DFT results

Ag4Sn (C2/m), ε_biax = +1.2% in the (100) plane by HSE06 → calculated band gap 0.00 eV
Sr2YRuO6 (C2/m) by PBEsol → largest spin moment on one atom 1.934 μB; vs experimental value: Sr2YRuO6 (P21/c): ordered moment 1.85 μB (powder, for Ru, 4.2 K, neutron diffraction)
YScIn2N4 (I-4m2), lattice fixed to that of YScGa2N4 by HSE06 → calculated smallest direct gap 3.213 eV, median energy of the optical transitions 7.523 eV
CdTiN2 (I-42d) by PBEsol → lowest optical phonon at the zone centre (negative if imaginary) 103.0 cm⁻¹, mean electronic relative permittivity 8.093, long-wavelength refractive index (mean over directions) 2.845, birefringence (extraordinary less ordinary index) 0.061
GdCuAl4Ge2 (R-3m) by HSE06 → net moment 0.88 μB/atom
In2BiAs (P-4m2), lattice fixed to that of In2BiSb by PBEsol → shear modulus (Hill average) 16.86 GPa, Young's modulus (Hill average) 41.65 GPa, elastic constant C11 50.88 GPa, elastic constant C12 9.67 GPa, elastic constant C13 18.00 GPa, elastic constant C33 42.53 GPa
BaZnS2O8 (P-3) by PBEsol → calculated smallest direct gap 5.525 eV
HfTa2VO8 (C222), external pressure of 6 GPa by MS2 → net moment 0.22 μB/atom
GeGaBiSe (P3m1) by rev-vdW-DF2 → volume 28.3 Å³/atom
Fe2CoPt3Ni2 (R3m) by EAM (force field) → bulk modulus 175 GPa
Pb6SSeTe4 (Cm) by r²SCAN → energy of formation -0.55 eV/atom
Fe5RhPt2 (I4/mmm), ε_biax = -1% in the (001) plane by PBEsol → volume 12.6 Å³/atom
Fe2Rh3Pt2Ni (Pmm2), lattice fixed to that of Fe2Co3Pt2Ni by r²SCAN → mean distance to the nearest neighbour 2.442 Å, mean distance from the Rh site to its 13 nearest neighbours 2.652 Å
Ag3VS3Te (R3m) by LDA → calculated band gap 0.48 eV
Na4WO5 (I4) by r²SCAN → energy of formation -2.15 eV/atom
Ag7Ga2 (P-3m1), +2% axial strain along [0001] at fixed cross-section by r2SCAN-L → density of states within about 0.2 eV of the Fermi level 0.283 states/eV per atom, uniaxial stress, positive in tension 2.427 GPa